Ta4Zn3 in P6/mmm by r2SCAN -> K_0 188 GPa
SrSiF6 (strontium hexafluorosilicate) in R-3 by r2SCAN -> K_0 14 GPa
Al3Au2NiScZr2 in Amm2 by r2SCAN -> K_0 136 GPa
AlB2-type chromium diboride by r2SCAN -> K_0 228 GPa; vs experiment: bulk modulus = 228 GPa